Computed values

We ran r²SCAN+SOC on electrons in the conduction band of Ag3Y3TeS8 in R-3m, #166 and found that its S at carrier concentration 1e+18 cm⁻³ and T = 300 K is -521 μV/K, its S at carrier concentration 1e+19 cm⁻³ and T = 300 K is -324 μV/K, its S at carrier concentration 1e+20 cm⁻³ and T = 300 K is -145 μV/K and its S at carrier concentration 1e+21 cm⁻³ and T = 300 K is -35 μV/K.
We ran r²SCAN+U on Nb2Mn4O9 in P-3c1, #165 (T/K = 600) and found that its median mean free path of heat-carrying phonons is 11 nm, its κ-weighted median phonon speed is 3.0 km s⁻¹ and its median lifetime of the phonons responsible for heat conduction is 2.4 ps.
When electrons in LiInS2 in Pna21 is calculated with HSE06+SOC, the S at carrier concentration 1e+18 cm⁻³ and T = 600 K is -443 μV/K, the S at carrier concentration 1e+19 cm⁻³ and T = 600 K is -250 μV/K and the S at carrier concentration 1e+20 cm⁻³ and T = 600 K is -93 μV/K.
When Al2Au2Ce in P4/nmm, #129 is calculated with DFT (r2SCAN), the dω_max/dP is 6.8 cm-1/GPa, the Gruneisen parameter of the highest phonon mode is 2.13, the smallest Gruneisen parameter of phonon modes at 50 cm-1 and above is 1.4 and the bulk modulus of elasticity is 101 GPa.
When p-type carriers in BeZn3Se4 in P-43m, #215 is calculated with HSE06+SOC, the S at carrier concentration 1e+18 cm⁻³ and T = 600 K is 614 μV/K, the S at carrier concentration 1e+19 cm⁻³ and T = 600 K is 417 μV/K, the S at carrier concentration 1e+20 cm⁻³ and T = 600 K is 228 μV/K and the S at carrier concentration 1e+21 cm⁻³ and T = 600 K is 91 μV/K.
We ran DFT (r2SCAN) on Ti2GeC MAX phase in P63/mmc and found that its ħω_p,a is 5.0 eV and its Drude plasma energy ħω_p in the c direction is 4.0 eV.
We ran r²SCAN+SOC on BiTlS2 in R-3m, #166 (remark: The undoped crystal's own electrons and holes change the coefficient by 10 μV/K or more up to 10¹⁸ per cm³ at 300 K, up to 10¹⁹ at 600 K and up to 10¹⁹ at 900 K, and the second set's often at heavier doping and lower temperature too. Those values, of which some even have their sign reversed, hang on the gap, and on giving electrons and holes the same relaxation time. r2SCAN usually makes a gap too narrow. HSE06 gives these bands a gap of 0.27 eV) and found that its intrinsic S at T = 300 K (DOS scattering model) is -43 μV/K, its intrinsic S at T = 600 K (DOS scattering model) is -35 μV/K and its intrinsic S at T = 900 K (DOS scattering model) is -35 μV/K.
We ran r²SCAN+rVV10 on ordered CaTe0.5Se0.5 in R-3m, #166 (T/K = 600) and found that its κL along a is 3.1 W m-1 K-1, its lattice thermal conductivity κl in the b direction is 3.1 W m-1 K-1 and its κ_lat (c axis) is 3.4 W m-1 K-1.
When p-type carriers in Au2HgF8 in P4/mcc, #124 is calculated with HSE06+SOC, the S at carrier concentration 1e+18 cm⁻³ and T = 600 K is 803 μV/K, the S at carrier concentration 1e+19 cm⁻³ and T = 600 K is 605 μV/K, the S at carrier concentration 1e+20 cm⁻³ and T = 600 K is 408 μV/K and the S at carrier concentration 1e+21 cm⁻³ and T = 600 K is 219 μV/K.
When ZnSeO4 in Cmcm, #63 is calculated with DFT (r2SCAN), the optical dielectric constant is 3.35, the ε_ion is 6.80, the n is 1.83, the double refraction is 0.060, the normal-incidence reflectivity from ε∞ is 0.086 and the optical polarizability is 7.63 Å³ per formula unit.
When NaBO4H4 in P21/c, #14 is calculated with r²SCAN+rVV10, the volume is 8 A^3/atom. When it is measured, the volume is 8.88 Å³/atom (diffraction).
We ran r²SCAN and r²SCAN+rVV10 on Al2Ba3As4 in Pnma, #62 and found that its highest polar longitudinal optical phonon frequency is 373 cm^-1.